First-principles data

## ordered HfZr0.5Ti0.5Si (Fmm2, no. 42)
optB86b-vdW results
volume: 17.9 Å³ per atom

## BaMg3SnN4 (Cm, no. 8)
r2SCAN results
lowest optical phonon at the zone centre (negative if imaginary): 70.64 cm⁻¹
mean electronic relative permittivity: 5.902
long-wavelength refractive index (mean over directions): 2.429

## ordered Hg0.75Zn0.25Se0.25S0.25Te0.5 (Amm2, no. 38)
Stillinger-Weber (force field) results
bulk modulus: 54 GPa

## PbCdSnTe3 (Imm2, no. 44)
LDA results
density of states within about 0.2 eV of the Fermi level: 0.201 states/eV per atom

## rock-salt TaC (Fm-3m)
PBEsol results
density of states within about 0.4 eV of the Fermi level: 0.310 states/eV per atom

## MoGaN2 (P3m1)
PET-MAD-S 1.6 (machine-learned potential) results
lowest optical phonon at the zone centre (negative if imaginary): 128.6 cm⁻¹

## BaLaCu4 (P6/mmm, no. 191), on the lattice of BaLaZn4
PBEsol results
lowest optical phonon at the zone centre (negative if imaginary): 37.92 cm⁻¹
resistivity from phonons at 300 K (in the basal plane): 35.28 μΩ cm
resistivity from phonons at 300 K (along c): 176.4 μΩ cm
electron-phonon coupling constant λ: 0.574
electrons' mean free path at 300 K: 3.852 nm

## Al6P2AsSb3 (P3m1, no. 156), on the lattice of Ga6P2AsSb3
r2SCAN+rVV10 results
calculated smallest direct gap: 0.797 eV

## Al4CN2O (I-42m, no. 121), at 12 GPa
r2SCAN results
volume: 10.2 Å³ per atom

## Ga2Al5Sb7 (R3m, no. 160)
PBEsol results
volume: 29.0 Å³ per atom

## Ga2AlP2As (I-4m2), -1.5% biaxial strain in the (001) plane
DD-RSH-CAM results
calculated smallest direct gap: 2.384 eV

## ScCo2Hf (Fm-3m, no. 225)
r2SCAN results
magnetic moment: 0.29 μB per atom

## LuSbO4 (C2/m, no. 12)
PBEsol results
formation energy: -2.31 eV per atom

## LaO2 (C2/m, no. 12)
HSE06 results
calculated band gap: 5.31 eV

## LuTa2Ru3 (P4/mmm)
HISS results
density of states within about 0.2 eV of the Fermi level: 0.383 states/eV per atom

## chalcopyrite silver aluminum selenide (I-42d, no. 122), -1% uniaxial strain along [001]
PET-OMat-S (machine-learned potential) results
volume: 25.2 Å³ per atom
expt.: unstrained AgAlSe2 (I-42d): volume 23.83 Å³/atom (diffraction)